First-principles data

| crystal | space group | system | functional | result | experimental value |
|---|---|---|---|---|---|
| Cs2Te5 | Cmcm | - | r²SCAN+rVV10 | formation energy from the elements -0.7 eV/atom | - |
| Zr3Mo3P2S | P-62m | - | DFT (PBE) | formation energy from the elements -0.9 eV/atom | - |
| LiSi2N3 | Cmc21, orthorhombic | - | HSE06 hybrid DFT | theoretical smallest direct band-gap energy Eg,dir 6.91 eV | - |
| YCuS2 | P3m1, trigonal | - | r2SCAN meta-GGA | theoretical smallest direct band-gap energy Eg,dir 2.25 eV | - |
| Pb2TeO5 | C2/c, monoclinic | - | HSE06, of the electrons alone, at long wavelengths | birefringence 0.080; refractive index n 2.218 | - |
| LiGeSb | F-43m | wavelength: 250, thickness: 10 | r²SCAN, from the optical spectrum | free-carrier plasma energy 3.71 eV | - |
| brucite (Mg(OH)2) | - | - | rev-vdW-DF2 | V/N 8 Å3/atom | volume 8.15 Å³/atom (diffraction) |
| Ca3Bi2Si3O12 | Ia-3d, cubic | - | r2SCAN meta-GGA | calculated density 5.27 g/cc; signed distance to the hull of all other phases (positive above) 71 meV/atom; cohesive energy (E_coh) 5.66 eV/atom | - |
| BaAg2Se2 | P-3m1 | - | r²SCAN+rVV10, averaged at 300 K | average hole effective mass 0.64 m0 | - |
| Ca4MgTl5 | P4/mmm, tetragonal | - | r2SCAN meta-GGA | formation energy from the elements -0.4 eV/atom | - |
| BiCuTe2 | P3m1, trigonal | - | DFT (PBE) | V/N 30 Å3/atom | - |
| BaPtIn3 | I4mm, tetragonal | - | r2SCAN meta-GGA | net magnetic moment μ 0.0 μB/atom | - |